Simulation summary

| formula | symmetry | system | theory | remark | maximum zone-center phonon frequency (no LO-TO splitting) [1/cm] | measured |
|---|---|---|---|---|---|---|
| Mo2ZrN (molybdenum zirconium nitride) | #65 | - | HSE06 | without LO-TO splitting | 578 | - |
| LaRu2Al2 intermetallic | #139 | - | PET-OMAD-S (machine-learned potential) | without LO-TO splitting | 356 | - |
| TiLi2 intermetallic | #191 | - | BEEF-vdW | without LO-TO splitting | 320 | - |
| In5AlN6 (indium aluminum nitride) | #146 | - | SevenNet-0 (machine-learned potential) | without LO-TO splitting | 585 | - |
| In4NSbPAs | #8 | uniaxial strain ∥ [010]: +1.5% | PET-OMat-S+D3(BJ) (machine-learned potential) | without LO-TO splitting | 481 | - |
| MgCu2HfTe4 (magnesium copper hafnium telluride) | #121 | - | PBEsol | without LO-TO splitting | 244 | - |
| Co2PdSn4 intermetallic | #166 | - | PBEsol | without LO-TO splitting | 216 | - |
| BiSeBr (bismuth selenide bromide) | #11 | - | r2SCAN+D3(BJ) | without LO-TO splitting | 183 | BiSeBr (Pnma): highest zone-centre phonon = 180 cm⁻¹ (film, Raman) |